First-principles data

compound; symmetry; system; functional; cell volume per atom [Å^3/atom]; measured
Au2CdZn; P4/mmm; -; HSE06; 17.4; -
MgHfN2; R-3m; -; WC; 11.2; -
Ag2CuPbTe4; I-42m; -; PBEsol; 30.7; -
Mg2ZnO3; P3m1; pressurized to 3 GPa; rigid-ion Morse (force field); 11.6; -
Ba2MnZn2P2O2; I4/mmm; -; PBEsol; 17.6; -
CsZnTlH4; I4mm; -; WC; 16.2; -
Hf2PtS5Se; P3m1; -1% uniaxial strain along [1-100]; rVV10; 21.9; -
ScAlO3; R3c; -; PBEsol; 9.8; ScAlO3 (Pnma): volume = 9.30 Å³/atom (diffraction)
Sc2LiCuO4; R-3m; (2,2) superlattice; PBEsol; 12.5; -
ScNaSe2; R3m; -; r2SCAN; 25.6; -
K3ClBr2; P-3m1; -; TM; 33.3; -
RhGaS; Pmn21; +2% uniaxial strain along [010]; PBEsol; 15.9; -
ZnLaPt2Al2; P-3m1; -; LDA; 18.2; -
chalcostibite copper antimony disulfide; -; -; HSE06; 21.0; volume = 20.70 Å³/atom (diffraction)
Ti6In2O; P-3m1; -; MACE-MPA-0 (machine-learned potential); 16.4; -
Sn2Ge3S2Se3; R3m; pressurized to 2 GPa; PBEsol; 21.7; -
MgZr2Rh; P4mm; -; PET-OMAD-S (machine-learned potential); 19.1; -
Si3Ge7; R3m; -; Tersoff (force field); 21.8; -
Ti2RhAl3; P3m1; -; r2SCAN; 15.8; -
Sc4Si3GeO14; Pm; -; MACE-MPA-0 (machine-learned potential); 11.9; -
YLuZnIn; I-4m2; -; PET-OMat-S (machine-learned potential); 24.0; -
NiAs-type magnesium oxide; -; -; vdW-DF-C09; 9.7; MgO (Fm-3m): volume = 9.28 Å³/atom (77 K, diffraction)
BaZrCu; P4/nmm; -; BLYP; 29.6; -
SrBi2S4; Cmcm; -; r2SCAN; 26.4; -
Cs2NaAsF6; Fm-3m; -; r2SCAN; 17.3; -
SrZn2GaSi; I4mm; -; TM; 18.8; -
zinc-blende GaP; F-43m; -; PET-OMat-S (machine-learned potential); 20.9; volume = 20.24 Å³/atom (diffraction)
orthorhombic strontium zirconate; Pnma; ε_biax = +1% in the (001) plane; rigid-ion Morse (force field); 14.2; unstrained SrZrO3 (Pnma): volume = 13.79 Å³/atom (diffraction)
RhPt5; P2/m; -; HISS; 14.7; -
Hg2SnGeAs4; I-4; -; HSE06; 26.9; -
SrFeCoP2; I-4m2; -; optB88-vdW+U; 16.5; -
Zn3Ga; I4/mmm; -; PET-OMAD-S (machine-learned potential); 14.8; -